Calculated properties

## V3Mn (Cmmm)
PBE results
longest distance from Mn to its first shell of neighbours: 2.926 Å

## rhombohedral Ti2NbHf2C5 (R3m, #160), +0.75% biaxial strain in the (0001) plane
PBE results
lattice constant a: 3.207 Å
lattice constant c: 38.66 Å
density: 8.764 g/cm³
mean distance to the nearest neighbour: 2.238 Å
shortest distance from C to its first shell of neighbours: 2.213 Å
longest distance from C to its first shell of neighbours: 2.313 Å

## orthorhombic SnSi2O6 (C222, #21), on the lattice of GeSi2O6
PBE results
mean electron mass: 0.64 m_e

## HfNBr (Pmmn), at 6 GPa
PBE+D3(BJ) results
remark: without LO-TO splitting
top optical phonon: 714 cm-1

## monoclinic TiSiO4 (P2_1, #4)
r²SCAN results
energy of formation: -3.13 eV/atom

## Ag7MnAs4 (P-42m), at 1 GPa
r²SCAN results
net moment: 0.26 μB/atom

## tetragonal ordered Sc0.8In0.2N (I4/mmm, #139), +1% uniaxial strain along [110]
PBEsol results
lattice constant a: 3.198 Å
lattice constant c: 22.60 Å
density: 5.241 g/cm³
mean distance to the nearest neighbour: 2.218 Å
shortest distance from Sc to its first shell of neighbours: 2.192 Å
longest distance from Sc to its first shell of neighbours: 2.304 Å

## rhombohedral MoV3O6 (R3, #146), +2.4% biaxial strain in the (0001) plane, other dimensions held
PET-OMat-S (machine-learned potential) results
energy relative to the unstrained cell: 16.60 meV/atom
mean in-plane stress, positive in tension: 9.371 GPa

## monoclinic Hg5CdTe6 (C2, #5)
PET-OMat-S (machine-learned potential) results
bulk modulus: 14 GPa

## monoclinic Cr3Se4 (C2/m), -0.8% uniaxial strain along [010]
PBE results
density of states within about 0.2 eV of the Fermi level: 0.329 states/eV per atom
spin polarisation near the Fermi level: 74.38 %
largest spin moment on one atom: 3.368 μB
energy relative to the unstrained cell: 0.392 meV/atom
uniaxial stress, positive in tension: -0.730 GPa
experimental value: unstrained Cr3Se4 (C2/m): ordered moment 4 μB (for Cr, 4.2 K, Cr I site)

## monoclinic ordered In0.4Al0.6P0.4As0.6 (Cm, #8), +2.4% uniaxial strain along [001]
PBE+D3(BJ) results
computed band gap: 0.88 eV

## WNbS4, 2D sheet, +2% biaxial strain in its plane
PBE results
mean distance to the nearest neighbour: 2.444 Å
height between the outermost atoms: 3.096 Å
shortest distance from Nb to its first shell of neighbours: 2.475 Å
longest distance from Nb to its first shell of neighbours: 2.508 Å

## Cu
r²SCAN results
volume: 11.5 Å³/atom
experimental value: volume 11.81 Å³/atom (diffraction)

## orthorhombic ordered Sn0.5Ge0.25Si0.25 (Pmm2, #25), +0.5% uniaxial strain along [001]
GFN1-xTB (tight binding) results
volume: 27.7 Å³/atom

## Cd3Zn3C2Te2 (Cmm2)
PBE results
density of states within about 0.2 eV of the Fermi level: 0.232 states/eV per atom

## orthorhombic Zr2PbSnO6 (Pmm2, #25)
PBEsol results
volume: 14.3 Å³/atom

## rhombohedral PbB2GeO6 (R-3, #148)
MACE-MPA-0 (machine-learned potential) results
lowest optical phonon at the zone centre (negative if imaginary): 78.30 cm⁻¹

## monoclinic NiN6H12O4 (C2/m, #12), +3.6% uniaxial strain along [010]
rev-vdW-DF2 results
net moment: 0.09 μB/atom

## hexagonal ordered Ge1.5Si1.5N4 (P-6, #174), at 20 GPa
HSE06@PBE results
computed band gap: 5.34 eV

## trigonal Nb3Sr2BaO9 (P-3m1, #164)
r²SCAN results
volume: 13.4 Å³/atom

## monoclinic NiPtGeSi (Pm, #6), -1% biaxial strain in the (010) plane
PBE results
volume: 14.5 Å³/atom

## rhombohedral ordered Ge0.25Si0.75 (R3m, #160), -1.5% biaxial strain in the (0001) plane
Tersoff (force field) results
remark: without LO-TO splitting
top optical phonon: 536 cm-1
experimental value: Ge0.25Si0.75 (diamond-type random alloy, Fd-3m): highest zone-centre phonon 502 cm⁻¹ (film, 300 K, Raman scattering)

## trigonal Ga2InP3 (P3m1, #156), -3.6% biaxial strain in the (11-20) plane
PET-OMAD-S (machine-learned potential) results
volume: 20.9 Å³/atom

## tetragonal ordered In0.5Al0.5Sb (P-4m2, #115), +1.6% uniaxial strain along [001]
r²SCAN results
mean electron mass: 0.06 m_e